First-principles data

formula  space group  lab value  theory  volume [Å³ per atom]
Ni₃Te₂  P2₁/m  volume = 17.41 Å³/atom (diffraction)  r2SCAN+rVV10  17.0
Ag2Ga2SeS3  C2  -  r2SCAN  22.3
Ca₃Pt₇Si₄  C2/m  -  r2SCAN  16.9
HgZn3O4  Pmn21  -  r2SCANh  13.0
Bi2O2S  I4/mmm  -  r2SCAN+rVV10  17.5
Tl₂Ag₂HfTe₄  C222  -  HSE06  34.1
Ba₂H₂O  Ibam  -  HSEsol  23.7
InGa2Te3  C2/m  -  HSE06  35.3
ReAlSi  P4/nmm  -  r2SCAN  13.5
spinel FeV₂O₄  -  volume = 10.79 Å³/atom (diffraction)  r2SCAN+U  10.9
Ga₅As₃Te₃  Pmm2  -  r2SCAN+rVV10  26.1
α-quartz-type GaAsO₄  P3₁21  volume = 13.61 Å³/atom (173 K, diffraction)  r2SCANh  13.7
Ag₂HgSnTe₂S₂  C2  -  r2SCAN+rVV10  28.2
Zr9TiIn2  P4/mmm  -  r2SCAN  22.2
CaBi₂  Cmcm  volume = 30.82 Å³/atom (diffraction)  r2SCAN  31.2
Y2MoO6  C2/c  volume = 12.70 Å³/atom (diffraction)  r2SCAN+U+rVV10  12.6
Ba2Mn2As2O  P63/mmc  -  r2SCAN+rVV10  23.8
AgMgInTe3  Cm  -  r2SCAN+rVV10  33.5
Y₂Fe₅Ni₃B₂  P6mm  -  r2SCAN  12.9
YInSe₂  R-3m  -  r2SCAN+rVV10  28.0
CaAl₂Ge₂  P-3m1  volume = 21.68 Å³/atom (293 K, diffraction)  PBEsol  21.1
Mg2CdWO6  P21  -  r2SCAN  10.8
La₂InO  Cmcm  -  r2SCAN  24.1
CaAuP  P6₃/mmc  volume = 20.47 Å³/atom (diffraction)  r2SCAN  20.9
Ge2Te3  P-31m  -  HSE06  30.9
defect chalcopyrite CdGa₂Se₄  -  volume = 25.28 Å³/atom (diffraction)  r2SCAN  26.1
chalcopyrite CuAlS₂  -  volume = 18.57 Å³/atom (diffraction)  HSE06+D3  17.9
Rb₂AlF₅  P4/mmm  -  rev-vdW-DF2  18.2
CaGa₂GeN₄  I-42m  -  HSE06  12.4
ZnScGaO₄  P4₃22  -  r2SCAN+rVV10  11.0
Ca2Co(SO3)3  P-1  -  r2SCAN+U  13.2
Pd8GaSn2  P4/mmm  -  r2SCAN  16.1